Simulation summary

1. Al5NbNi2 [I4/mmm]: MACE-MPA-0 (machine-learned potential) V/N 13.8 Å³/atom
2. BaBi4CaMn4 [Pm]: SevenNet-l3i5 (machine-learned potential) (remark: not the ground state; doubtful: it relaxed to a cell whose proportions differ from the given one's by over 8%) V/N 27.5 Å³/atom
3. 16H polytype of CdI2 [P63mc]: rVV10 V/N 36.6 Å³/atom [experiment: volume 35.47 Å³/atom (diffraction)]
4. Al4BN4P [Cm]: r2SCAN V/N 10.8 Å³/atom
5. Co2CuNb3 [P4/mmm]: MACE-MPA-0 (machine-learned potential) V/N 14.6 Å³/atom
6. Ga6InN3PSb3 [Cm]: PET-OMat-S (machine-learned potential) V/N 19.7 Å³/atom
7. HfSiW [Pnma]: PET-MAD-S 1.6 (machine-learned potential) V/N 16.4 Å³/atom
8. Cs2RuO2Cl4 [I4/mmm]: HSE06 V/N 30.7 Å³/atom